First-principles data

Within DFT-r2SCAN, norsethite barium magnesium carbonate [R$\bar{3}$c] is found to have a bulk modulus of 76 GPa. Experiment gives it a bulk modulus of 66.2 GPa (single crystal, single-crystal X-ray diffraction in a diamond-anvil cell). Ni$_5$GeP [P4/mmm] was studied in DFT-PBEsol, where its bulk modulus equals 216 GPa. Within r2SCAN+rVV10, ScSn$_3$ [Pm$\bar{3}$m] is found to have a bulk modulus of 68 GPa. ordered Sn$_{0.75}$Ge$_{0.25}$ [P$\bar{4}$m2] was studied in DFT-r2SCAN, where its bulk modulus equals 48 GPa. Ca$_3$MgFe$_2$(CO$_3$)$_6$ [P$\bar{1}$] was studied in r2SCAN+U, where its bulk modulus equals 100 GPa. Within DFT-r2SCAN, TlBiO$_3$ [R3c] is found to have a bulk modulus of 73 GPa. Within DFT-r2SCAN, Hf$_4$AlC$_2$N [P6$_3$/mmc] is found to have a bulk modulus of 188 GPa. Ta$_4$SiC$_2$ [Cmcm] was studied in DFT-r2SCAN, where its bulk modulus equals 265 GPa. orthorhombic thulium manganite was studied in r2SCAN+U, where its bulk modulus equals 183 GPa. Within DFT-r2SCAN, Y$_4$AsS$_3$ [I4/mmm] is found to have a bulk modulus of 94 GPa. Y$_3$BiTe$_2$ [Immm] was studied in DFT-r2SCAN, where its bulk modulus equals 63 GPa. Within DFT-r2SCAN, Y$_4$GaTe$_3$ [Cmmm] is found to have a bulk modulus of 60 GPa.